compound & space group & method & remark & result & measured \\
\hline
Na3Li3Sc2F12 & Ia-3d & DFT-r2SCAN & - & energy separation between the two highest valence bands 0.00 eV & - \\
LaCuZn2Ga & Imm2 & DFT-r2SCAN & - & average volume per atom 18.9 A^3/atom & - \\
Mg17Al12 & I-43m & DFT-r2SCAN & - & average volume per atom 19.7 A^3/atom & - \\
GaPtZrSc & Amm2, #38 & DFT-r2SCAN & - & average volume per atom 19.0 A^3/atom & - \\
CeAgNaCl$_6$ & P$\bar{3}$1c, #163 & r2SCAN+rVV10 & - & zz component of the Na electric-field-gradient tensor in its principal axis system 0.00 ×10²¹ V/m²; zz component of the Ag electric-field-gradient tensor in its principal axis system 0.81 ×10²¹ V/m²; silver electric field gradient (EFG) asymmetry parameter 0.00; zz component of the Ce electric-field-gradient tensor in its principal axis system -2.27 ×10²¹ V/m²; cerium electric field gradient (EFG) asymmetry parameter 0.00; zz component of the Cl electric-field-gradient tensor in its principal axis system -4.99 ×10²¹ V/m² & - \\
TlMgPO4·6H2O & Pmn21 & r2SCAN+rVV10 & - & electron mass parallel to the c-axis 0.83 m_e; electron effective mass m$_e$* along the a direction 1.0 m_e; electron m* (∥ b) 1.6 m_e & - \\
hexagonal Laves phase Be$_2$Re & - & DFT-r2SCAN & - & Re-5d N(E$_F$) per eV per Re atom 0.73 & - \\
Tl2HgUS4 & P2/m & r2SCAN+rVV10 & - & calculated direct gap E$_g$,dir with spin-orbit coupling included 0.35 eV & - \\
Tl3BiPo & P21/m & r2SCAN+rVV10 & - & average QTAIM atomic volume of Tl 31.6 Å³; average QTAIM atomic volume of Bi 36.0 Å³; average QTAIM atomic volume of Po 41.7 Å³ & - \\
RuSc$_4$Te & P2$_1$/m, #11 & DFT-r2SCAN & - & CIE 1976 lightness 73; a* value 3; CIELAB b* 0.00; C* value in CIELAB color space 3 & - \\
AlRh$_4$Mg$_3$ & P4/mmm, #123 & DFT-r2SCAN & metallic, and in good metals electrons carry most of the heat & electronic contribution to the thermal conductivity at room temperature (Wiedemann–Franz law) 150 W/(m K); bulk-to-shear modulus ratio 1.85; longitudinal sound velocity v$_L$ 5.80 km s⁻¹; transverse elastic wave velocity v$_t$ 3.25 km s⁻¹; mean sound velocity v$_m$ 3.62 km s⁻¹; Debye temperature T$_D$ 444 K; κ$_L$,min 1.2 W/(m K) & - \\
Mg2Rh & Pnma & DFT-r2SCAN & - & product of resistivity and electron mean free path along the least favourable axis 16.4 ×10⁻¹⁶ Ω m² & - \\
V$_2$B & Fddd, #70 & DFT-r2SCAN & - & crystal density 5.98 g/cm^3 & - \\
Li2Ca2P6O18·8H2O & P-1 & r2SCAN shifted to the HSE06 gap & - & long-wavelength index of refraction 1.53; electronic dielectric constant 2.33; optical constant n at 589 nm 1.54; birefringence Δn at long wavelengths 0.015; Δn at 589 nm 0.015; Abbe no. 84 & - \\
GeP & R3m, #160 & r2SCAN+rVV10 & - & average volume per atom 21.9 A^3/atom & GeP (C2/m): volume 20.75 Å³/atom (90 K, diffraction) \\
GaMg$_2$SbN$_4$ & Pmn2$_1$, #31 & DFT-r2SCAN & - & m$_h$* (∥ a) 0.75 m_e; effective mass of holes in the c direction 3.4 m_e; effective mass of holes in the b direction 8.8 m_e & - \\